Calculated properties

Au<sub>6</sub>Pt<sub>3</sub>Co<sub>7</sub>Mg<sub>3</sub>Ag<sub>7</sub>O<sub>26</sub> (#146) by r2SCAN+U -> average volume per atom 11.7 Å3/atom
rock-salt ScSe (#225) by r2SCAN -> average volume per atom 20.4 Å3/atom; vs observed: volume 20.09 Å³/atom (diffraction)
lithium molybdenum nitride LiMo<sub>3</sub>N<sub>4</sub> (#57) by r2SCAN -> average volume per atom 9.7 Å3/atom
CrFeSr<sub>2</sub>AsO<sub>3</sub> (#129) by r2SCAN -> average volume per atom 15.3 Å3/atom
iridium platinum copper arsenide IrPt<sub>3</sub>Cu<sub>4</sub>As (#38) by r2SCAN -> average volume per atom 14.2 Å3/atom
intermetallic Au<sub>2</sub>Zn<sub>3</sub> (#43) by r2SCAN+rVV10 -> average volume per atom 15.1 Å3/atom
ZnSc3B5 (P-3m1, #164) by r2SCAN -> average volume per atom 11.4 Å3/atom
rubidium scandium sulfide RbScS<sub>2</sub> (#166) by HSE06 -> average volume per atom 24.3 Å3/atom; vs observed: volume 23.98 Å³/atom (293 K, diffraction)
aluminum tantalum oxide AlTa<sub>3</sub>O<sub>6</sub> (#182) by r2SCAN -> average volume per atom 10.9 Å3/atom
intermetallic NaPd<sub>3</sub>Hg<sub>4</sub>Tl (#191) by r2SCAN -> average volume per atom 22.5 Å3/atom
cadmium manganese aluminum fluoride CdMnAlF<sub>7</sub> (#11) by r2SCAN+U -> average volume per atom 13.9 Å3/atom
dysprosium iron arsenide Dy<sub>2</sub>Fe<sub>12</sub>As<sub>7</sub> (#174) by r2SCAN -> average volume per atom 14.8 Å3/atom
intermetallic SrAuAl<sub>4</sub> (#63) by r2SCAN -> average volume per atom 20.3 Å3/atom
dittmarite-type KMgPO<sub>4</sub>·H<sub>2</sub>O by r2SCAN -> average volume per atom 10.9 Å3/atom; vs observed: volume 10.95 Å³/atom (224 K, diffraction)
BiMgCdAlTe2 (R3m) by r2SCAN+rVV10 -> average volume per atom 31.0 Å3/atom
intermetallic Ag<sub>3</sub>CdIn<sub>4</sub> (#38) by r2SCAN+rVV10 -> average volume per atom 21.0 Å3/atom